Simulation summary

As measured, IrSn2 (Fm-3m) at ambient pressure has a volume of 21.22 Å³/atom (diffraction). Calculations on IrSn2 [Fm-3m, No. 225] (external pressure of 2 GPa) with PW91 yield an average volume per atom of 22.1 A^3/atom.
With r2SCAN, we obtain for CoFe3Mn3 [Cm, No. 8] (under biaxial strain of -1% in the (100) plane) (remark: doubtful) an average volume per atom of 10.0 A^3/atom.
With LDA, we obtain for AlCuPt2 [P4/mmm, No. 123] an average volume per atom of 13.3 A^3/atom.
Calculations on HgMgO4Zn2 [Cm, No. 8] with MACE-MPA-0 (machine-learned potential) yield an average volume per atom of 13.7 A^3/atom.
Calculations on K2AuCl3 [P-3m1] with PBE+D3 yield an average volume per atom of 27.8 A^3/atom.
With GFN1-xTB (tight binding), we obtain for Ga3N4Y [P-43m, No. 215] an average volume per atom of 11.6 A^3/atom.
Calculations on PtSc2Zn [Fm-3m, No. 225] with PET-OMAD-S (machine-learned potential) yield an average volume per atom of 17.4 A^3/atom.
With PET-MAD-S 1.6 (machine-learned potential), we obtain for Cd3PtSe3Te [P4/mmm, No. 123] an average volume per atom of 22.8 A^3/atom.